At the LDA level, Cd<sub>4</sub>BeTe<sub>5</sub> [I-4] (at 2 GPa) shows a calculated band gap of 1.01 eV.
At the HSE06 level, Na2ZnSnSeTe3 [Cm] shows a calculated smallest direct gap of 1.102 eV.
According to r²SCAN, Mn<sub>3</sub>Cd<sub>3</sub>S<sub>2</sub>Se<sub>4</sub> [P-3m1] (remark: not the ground state) has a bulk modulus of 76 GPa.
According to TASK, B<sub>2</sub>NP [Pmn2<sub>1</sub>] has a hole mass (harmonic mean over directions) of 0.311 m_e.
At the LDA level, InAlZnTi<sub>3</sub> [I4/mmm] (remark: doubtful: it includes the strain energy of another functional's geometry) shows an energy of mixing from Ti3ZnAl2 and Ti3ZnIn2 in the P4/mmm structure of 7.911 meV/atom.
According to HSE06, AlBN<sub>2</sub> [Pmc2<sub>1</sub>] (-3.6% isotropic strain within the (100) plane) has a calculated smallest direct gap of 5.826 eV.
At the PBEsol+D3(BJ) level, chalcostibite copper antimony disulfide (uniaxial strain ∥ [010]: -0.8%) shows a calculated band gap of 0.81 eV. In the lab, CuSbS2 (Pnma) shows an optical gap of 1.4 eV (taken as an indirect edge, at an unstated temperature, by diffuse reflectance, on a powder).
According to r2SCAN+D3(BJ), CdSbO<sub>2</sub>F [P2<sub>1</sub>/m] (+0.5% isotropic strain within the (100) plane) has a longest distance from O to its first shell of neighbours of 2.144 Å and a strain normal to the (100) plane of -0.714 %.
At the PBEsol level, ordered Cs<sub>2</sub>CdSn<sub>0.5</sub>Si<sub>0.5</sub> [Amm2] shows an energy of formation of -0.12 eV per atom.
According to r²SCAN, ordered InP<sub>0.2</sub>As<sub>0.4</sub>Sb<sub>0.4</sub> [R3m] has a lattice constant a of 4.417 Å, a lattice constant c of 54.23 Å, a density of 5.427 g/cm³ and a mean distance to the nearest neighbour of 2.657 Å.
At the AM05 level, MnSrGe [P4/nmm] shows a density of states within about 0.2 eV of the Fermi level of 0.646 states/eV per atom, a spin polarisation near the Fermi level of -34.23 % and a largest spin moment on one atom of 2.245 μB. In the lab, it shows an ordered moment of 3.29 μB (powder, for Mn, neutron diffraction).
According to r²SCAN, KRhF6 [R-3] (at 20 GPa) has a change in volume of -27.36 %.